First-principles data

SevenNet-l3i5 (machine-learned potential) run on tetragonal SiGe₃ [P4̄m2], +1.2% (001) biaxial strain (remark: without LO-TO splitting) finished: highest zone-center phonon = 331 cm⁻¹
GLLB-SC run on orthorhombic NaHZnSiO₄ [P2₁2₁2₁], +2.25% (100) biaxial strain finished: calculated band gap = 6.64 eV
GGA-PBEsol run on orthorhombic GeSi₂O₆ [C222], -2% (100) biaxial strain finished: energy relative to the unstrained cell = 6.140 meV/atom, mean in-plane stress, positive in tension = -3.152 GPa
PW91 run on zinc-blende AlN, +2.4% [111] uniaxial strain, lateral dimensions fixed finished: calculated smallest direct gap = 3.868 eV; vs experiment: AlN (F-43m): smallest direct gap = 5.93 eV (film, spectroscopic ellipsometry)
GGA-PBEsol run on tetragonal barium lead zirconium oxide BaPbZr₂O₆ [I4mm], -0.8% (001) biaxial strain (remark: doubtful) finished: electron effective mass = 0.43 electron masses
GGA-PBEsol run on CuPt-ordered InGaSb₂ finished: volume = 31.6 Å³ per atom
GGA-PBE run on AgTe3 [Im-3m], +0.75% uniaxial strain along [111] finished: energy relative to the unstrained cell = 0.210 meV/atom, uniaxial stress, positive in tension = 0.291 GPa
DFT-LDA run on AgGaSSe [R3m] finished: volume = 21.1 Å³ per atom
GGA-PBE run on ZrWS2 [Pmm2] finished: formation energy = -0.75 eV per atom
DFT-LDA run on trigonal InGa₃Se₂S₂ [P3m1], +2% [112̄0] uniaxial strain, lateral dimensions fixed finished: calculated band gap = 0.47 eV
PBE+D3(BJ) run on orthorhombic W₂S₃Te [Pmc2₁], -3.6% [100] uniaxial strain, lateral dimensions fixed finished: lowest optical phonon at the zone centre (negative if imaginary) = 29.78 cm⁻¹, mean electronic relative permittivity = 13.31, long-wavelength refractive index (mean over directions) = 3.649
GGA-PBE run on orthorhombic scandium indium nitride Sc₂InN₃ [Immm] (remark: doubtful) finished: hole mass (harmonic mean over directions) = 0.588 m_e
r²SCAN run on orthorhombic SnGeSi₆ [Amm2], +0.8% [010] uniaxial strain finished: volume = 22.1 Å³ per atom
GGA-PBEsol run on trigonal strontium zinc phosphide SrZn₂P₂ [P3̄m1], strained +1.5% in shear between [112̄0] and [0001] (remark: without LO-TO splitting) finished: highest zone-center phonon = 298 cm⁻¹; vs experiment: SrZn2P2 (P-3m1): highest zone-centre phonon = 313 cm⁻¹ (film, Raman)
r²SCAN run on trigonal W-Mo compound WMo₂ [P3̄m1], +0.5% (0001) biaxial strain finished: lattice constant a = 4.494 Å, lattice constant c = 2.726 Å, density = 13.09 g/cm³, mean distance to the nearest neighbour = 2.726 Å, shortest distance from W to its first shell of neighbours = 2.726 Å, longest distance from W to its first shell of neighbours = 2.751 Å
GGA-PBE run on orthorhombic SnSiO₄ [F222] finished: electron effective mass = 0.60 electron masses
r²SCAN run on tetragonal potassium zinc oxide K₂Zn₆O₇ [P4₂/mnm], -0.75% (100) biaxial strain finished: energy relative to the unstrained cell = -0.695 meV/atom, mean in-plane stress, positive in tension = -1.072 GPa
GLLB-SC run on CdSnO2 [P4/nmm], at 3 GPa finished: electron effective mass = 0.60 electron masses
GGA-PBE run on monoclinic tin molybdenum selenide SnMoSe₄ [P2/m] finished: density of states within about 0.2 eV of the Fermi level = 0.556 states/eV per atom
DFT-LDA run on monoclinic Ga₃AlB₂N₆ [Cm] (remark: doubtful) finished: hole mass (harmonic mean over directions) = 0.858 m_e
PBE+D3(BJ) run on monoclinic BiSbSeTe₂ [P2₁/m], +2.4% (010) biaxial strain finished: energy relative to the unstrained cell = 7.025 meV/atom, mean in-plane stress, positive in tension = 1.399 GPa
r²SCAN run on tetragonal potassium scandium hafnium oxide KScHf₂O₆ [I4̄2m] finished: calculated band gap = 3.66 eV
PET-OMat-S (machine-learned potential) run on MgScAlO4 [Aem2], at 6 GPa finished: volume = 10.9 Å³ per atom
WC run on monoclinic tantalum niobium vanadium carbide TaNb₂VC₂ [Cm], +3.6% [100] uniaxial strain finished: density of states within about 0.2 eV of the Fermi level = 0.432 states/eV per atom
HSE run on Al3As2Sb [P3m1] finished: calculated smallest direct gap = 1.421 eV
GGA-PBEsol run on orthorhombic SnGeSi₂O₈ [Immm], pressure: 6 GPa (remark: without LO-TO splitting) finished: highest zone-center phonon = 909 cm⁻¹
PBE+SOC run on GeSe2, sheet finished: density of states within about 0.2 eV of the Fermi level = 0.283 states/eV per atom
GGA-PBE run on Cu2AlSb [Pmn21], +1.5% uniaxial strain along [001] finished: volume = 17.0 Å³ per atom
GGA-PBEsol run on tetragonal lead zinc hydride Pb₂ZnH₆ [I4/mmm] finished: density of states at the Fermi level = 0.151 states/eV per atom
PET-MAD-S 1.6+D3(BJ) (machine-learned potential) run on monoclinic indium sulfide InS [C2/m] finished: lowest optical phonon at the zone centre (negative if imaginary) = 55.42 cm⁻¹
SevenNet-0 (machine-learned potential) run on tetragonal chromium rhenium molybdenum oxide CrRe₂MoO₁₂ [P4mm] finished: lowest optical phonon at the zone centre (negative if imaginary) = -108.9 cm⁻¹
HSE run on monoclinic lithium copper oxide Li₃Cu₅O₄ [C2], in the In₃Cu₅O₄ lattice (remark: doubtful: a control may not isolate what it is meant to, or may not be quite as described) finished: calculated band gap = 2.79 eV